Computed values

| formula | symmetry | case | theory | remark | result | lab value |
|---|---|---|---|---|---|---|
| tetragonal MgLa2 | I4/mmm | - | mBEEF | - | calculated bandgap energy 0.00 eV | - |
| triclinic NS2 | P-1 | under an applied pressure of 4.5 GPa | DFT-LDA | - | bulk modulus 61 GPa | - |
| orthorhombic ordered Ba0.5Ca0.5LiBi2 | Imma | - | DFT (PBEsol) | - | enthalpy of formation -0.57 eV atom⁻¹ | - |
| trigonal CaLaPd2Pb2 | P-3m1 | - | DFT (PBEsol) | - | elastic constant C33 68.36 GPa; elastic constant C44 30.81 GPa; isotropic Poisson ratio (VRH) 0.317; speed of sound (longitudinal, polycrystalline) 3.377 km s⁻¹; aggregate shear-wave velocity VS 1.750 km s⁻¹; θD from elastic constants 203.9 K | - |
| Ta4Ir | I4/m | - | DFT (r2SCAN) | - | electronic density of states near the Fermi level (within about 0.2 eV) 0.545 states/eV per atom | - |
| CaInF6 | Fm-3m | -3% biaxial strain in the (001) plane | DFT (r2SCAN) | - | atomic volume 19.1 Å3/atom | - |
| AuS | P21/c | - | PBEsol+D3(BJ) | - | enthalpy of formation -0.08 eV atom⁻¹ | - |
| TiCo6Ge6 | P6/mmm | -3% uniaxial strain along [11-20] | MACE-MPA-0 (machine-learned potential) | - | energy relative to the unstrained structure 9.138 meV/atom; uniaxial stress (+ tensile, − compressive) -7.499 GPa | - |
| TaNbZn6 | P4/mmm | - | hybrid DFT (HSE06) | - | atomic volume 15.1 Å3/atom | - |
| rhombohedral OsTlBr6 | R-3m | ε_[11-20] = -1.5%, uniaxial | DFT (PBEsol) | doubtful: the result may have an error that comes from the set-up or the analysis | effective mass of electrons 0.98 m_e | - |
| tetragonal Mg2Co2Ge | P4/mbm | - | DFT (PBEsol) | - | lowest Γ-point phonon frequency excluding acoustic modes (imaginary reported as negative) 96.34 cm-1 | - |
| trigonal Ru2Mn | P-3m1 | - | HISS | not the ground state | electronic density of states near the Fermi level (within about 0.2 eV) 0.638 states/eV per atom; DOS spin polarization near EF -17.32 %; maximum local spin moment 4.026 Bohr magnetons | - |
| monoclinic TlCu3Se2 | C2/m | - | N12 | doubtful: the gap is so narrow that the bands may be crossed or inverted | calculated bandgap energy 0.12 eV | - |
| cubic NiF3 | Pm-3m | at the lattice parameters of TiF3 | LDA+U | - | magnetic moment per atom 0.25 Bohr magnetons per atom | - |
| hexagonal Ti4GeC2P | P-6m2 | ε_[11-20] = +0.5%, uniaxial | DFT (r2SCAN) | - | electronic density of states near the Fermi level (within about 0.2 eV) 0.380 states/eV per atom; energy relative to the unstrained structure 0.280 meV/atom; uniaxial stress (+ tensile, − compressive) 1.350 GPa | - |
| monoclinic EuS2 | P21/c | - | DFT (PBEsol) | - | density 5.862 g/cc; mean nearest-neighbour (NN) spacing 2.556 Å; unit cell dimension a 8.076 Å; unit cell dimension b 3.923 Å; cell parameter along the c axis 7.729 Å; cell angle beta (conventional cell) 90.21 ° | a = 7.944 Å (single crystal, 293 K, single-crystal X-ray diffraction, on the paper's own axes) |